{"compound": "CdHfO3", "space_group": "Pnc2", "method": "PBE", "calculated electronic band gap [eV]": 2.22}
{"compound": "demicheleite-(Br) (BiSBr)", "method": "r2SCAN+rVV10", "formation energy [eV/atom]": -0.66, "lab value": "formation enthalpy = -168 kJ/mol (give or take 0.02, at 298 K, from decomposition pressures)"}
{"compound": "Pd3Bi", "space_group": "P4/mmm, tetragonal", "method": "r2SCAN", "net spin moment [μB per atom]": 0.00}
{"compound": "CuMn2F6", "space_group": "Pbcn", "method": "r2SCAN+U", "calculated electronic band gap [eV]": 0.64}